Computed values

formula, symmetry, case, theory, mean atomic volume [Å³ per atom], experiment
AlB5P6, "Amm2, orthorhombic", -, GFN1-xTB (tight binding), 17.6, -
Sb2S2Te, "I4/mmm, tetragonal", -, PET-MAD-S 1.6 (machine-learned potential), 25.6, -
IrSe2, "P-3m1, trigonal", -, PBE+D3(BJ), 19.4, IrSe2 (Pnma): volume = 19.35 Å³/atom (diffraction)
ZnO, "P4/mmm, tetragonal", biaxially strained by +1.2% in the (001) plane, rVV10, 14.8, "unstrained ZnO (P63mc): volume = 11.90 Å³/atom (298 K, diffraction)"
TaNbV2O10, Pm, -, SevenNet-0 (machine-learned potential), 13.5, -
B4P2AsSb, "Cm, monoclinic", -, PET-MAD-S 1.6 (machine-learned potential), 13.7, -
NaInCl4, "C2/m, monoclinic", -, PBE+D3(BJ), 25.5, -
Mg10SSe8Te, "Cm, monoclinic", -, DFT-PBEsol, 26.4, -
Rh3Al4, "Cm, monoclinic", -, DFT-PBEsol, 14.7, -
Ni4AgCuSn2, "P4/mmm, tetragonal", -, DFT-PBE, 14.2, -
HfSiO4, "Ima2, orthorhombic", -1% axial strain in the [100] direction, DFT-PBE, 25.3, unstrained HfSiO4 (I41/amd): volume = 10.73 Å³/atom (diffraction)
NbMoO5, "Amm2, orthorhombic", pressure: 4 GPa, CHGNet 0.3.0 (machine-learned potential), 13.8, -